First-principles data

formula	symmetry	system	measured	method	volume [Å3/atom]
HfSnS2Se2	P3m1	-1.5% biaxial strain in the (0001) plane	-	PBE+D3(BJ)	23
MgZnO2 (magnesium zinc oxide)	C2/m	uniaxial [100] strain of -3.6%	-	GGA-PBEsol	9
KNbO3	P4mm	+2.4% uniaxial strain along [100]	unstrained KNbO3 (P4mm): volume = 12.98 Å³/atom (diffraction)	r2SCAN+D3(BJ)	13
InGaN2	P-4m2	+1% uniaxial strain along [110]	-	PBE+D4	13
WTiCN	R3m	-	-	PET-MAD-S 1.6 (machine-learned potential)	10
Cu2SeTe	P-6m2	uniaxial [0001] strain of +0.8%	-	r²SCAN	19
Gd3MnGaS7 (gadolinium manganese gallium sulfide)	P63	-	-	PBE+U	21
CoAu5Cu4	Imma	-	-	GGA-PBE	15
BST 50/50	Pmm2	P = 3 GPa	-	r²SCAN	12
AlSiGeNbO8	I-4m2	-	-	r²SCAN	10
MoSi2-type AlAu2	I4/mmm	-	-	GGA-PBEsol	16
HfZrTiN3 (hafnium zirconium titanium nitride)	Imm2	-2% (001) biaxial strain	-	GGA-PBE	11